Calculated properties

[r2SCAN+U+rVV10] K2LiCoCl6 (P-3m1): Li quadrupolar coupling magnitude = 0.030 MHz, frequency of the uppermost Li NQR line = 0.015 MHz, principal component of the electric field gradient at the cobalt site = 0.20 ×10²¹ V/m², quadrupole asymmetry parameter for cobalt = 0.00, Co quadrupolar coupling magnitude = 2.06 MHz, frequency of the uppermost Co NQR line = 0.441 MHz
[r2SCAN+rVV10] orthorhombic La2SbN (Pnma): N quadrupolar coupling magnitude = 0.926 MHz, frequency of the uppermost N NQR line = 0.886 MHz
[r²SCAN] trigonal strontium zinc oxide (P3_121): Zn quadrupolar coupling magnitude = 17.3 MHz, frequency of the uppermost Zn NQR line = 4.97 MHz, principal component of the electric field gradient at the oxygen site = 6.17 ×10²¹ V/m², quadrupole asymmetry parameter for oxygen = 0.25, O quadrupolar coupling magnitude = 3.82 MHz, frequency of the uppermost O NQR line = 1.13 MHz
[r²SCAN] monoclinic Ca2HfRuO6 (P2_1/c): Hf quadrupolar coupling magnitude = 398 MHz, frequency of the uppermost Hf NQR line = 78.2 MHz, principal component of the electric field gradient at the ruthenium site = 17.6 ×10²¹ V/m², quadrupole asymmetry parameter for ruthenium = 0.31, Ru quadrupolar coupling magnitude = 195 MHz, frequency of the uppermost Ru NQR line = 57.5 MHz
[r2SCAN+rVV10] CsNaAg2I4 (I222): I quadrupolar coupling magnitude = 537 MHz, frequency of the uppermost I NQR line = 160 MHz
[r2SCAN+U] tetragonal Sr2TiTaO6 (P4/mmm): Ti quadrupolar coupling magnitude = 2.12 MHz, frequency of the uppermost Ti NQR line = 0.454 MHz, principal component of the electric field gradient at the tantalum site = -8.12 ×10²¹ V/m², quadrupole asymmetry parameter for tantalum = 0.00, Ta quadrupolar coupling magnitude = 622 MHz, frequency of the uppermost Ta NQR line = 133 MHz
[r²SCAN] orthorhombic calcium zinc oxysulfide (Pnma): Zn quadrupolar coupling magnitude = 17.2 MHz, frequency of the uppermost Zn NQR line = 4.94 MHz, principal component of the electric field gradient at the oxygen site = 5.35 ×10²¹ V/m², quadrupole asymmetry parameter for oxygen = 0.80, O quadrupolar coupling magnitude = 3.31 MHz, frequency of the uppermost O NQR line = 0.905 MHz
[r²SCAN] orthorhombic bismuth vanadate (Cmcm): V quadrupolar coupling magnitude = 1.55 MHz, frequency of the uppermost V NQR line = 0.331 MHz; vs experiment: BiVO4 (C2/c): quadrupole coupling 4.97 MHz (for V, for ⁵¹V, by solid-state nuclear magnetic resonance, on a polycrystal)
[r2SCAN+rVV10] monoclinic Sr2GaSbAs (P2_1/m): Sb quadrupolar coupling magnitude = 203 MHz, frequency of the uppermost Sb NQR line = 54.2 MHz, principal component of the electric field gradient at the arsenic site = 15.5 ×10²¹ V/m², quadrupole asymmetry parameter for arsenic = 0.59, As quadrupolar coupling magnitude = 116 MHz, frequency of the uppermost As NQR line = 61.4 MHz
[r2SCAN+U] Cu3Ni(OH)6Br2 (R-3m): Ni quadrupolar coupling magnitude = 1.45 MHz, frequency of the uppermost Ni NQR line = 0.734 MHz, principal component of the electric field gradient at the oxygen site = 7.65 ×10²¹ V/m², quadrupole asymmetry parameter for oxygen = 0.68, O quadrupolar coupling magnitude = 4.73 MHz, frequency of the uppermost O NQR line = 1.32 MHz
[r²SCAN] ScHfZr (I4mm): Hf quadrupolar coupling magnitude = 399 MHz, frequency of the uppermost Hf NQR line = 85.5 MHz, principal component of the electric field gradient at the zirconium site = -4.13 ×10²¹ V/m², quadrupole asymmetry parameter for zirconium = 0.00, Zr quadrupolar coupling magnitude = 17.6 MHz, frequency of the uppermost Zr NQR line = 5.28 MHz
[r²SCAN] orthorhombic Ba2Ni2Zn (Immm): Ni quadrupolar coupling magnitude = 9.32 MHz, frequency of the uppermost Ni NQR line = 4.84 MHz, principal component of the electric field gradient at the zinc site = -8.03 ×10²¹ V/m², quadrupole asymmetry parameter for zinc = 0.63, Zn quadrupolar coupling magnitude = 23.7 MHz, frequency of the uppermost Zn NQR line = 6.66 MHz
[r²SCAN] tetragonal La2NiRh4Sb3 (P-4m2): Ni quadrupolar coupling magnitude = 8.62 MHz, frequency of the uppermost Ni NQR line = 4.31 MHz
[r2SCAN+rVV10] monoclinic K2LaInBr6 (P2_1/c): La quadrupolar coupling magnitude = 7.36 MHz, frequency of the uppermost La NQR line = 1.50 MHz, principal component of the electric field gradient at the indium site = 1.47 ×10²¹ V/m², quadrupole asymmetry parameter for indium = 0.79, In quadrupolar coupling magnitude = 27.4 MHz, frequency of the uppermost In NQR line = 4.33 MHz
[r2SCAN+U] trigonal BaCoAtO6 (P312): Co quadrupolar coupling magnitude = 15.9 MHz, frequency of the uppermost Co NQR line = 3.40 MHz, principal component of the electric field gradient at the astatine site = 10.6 ×10²¹ V/m², quadrupole asymmetry parameter for astatine = 0.00, principal component of the electric field gradient at the oxygen site = 12.6 ×10²¹ V/m², quadrupole asymmetry parameter for oxygen = 0.82
[r²SCAN] hexagonal SrIr3Zn2 (P6/mmm): Zn quadrupolar coupling magnitude = 28.4 MHz, frequency of the uppermost Zn NQR line = 8.51 MHz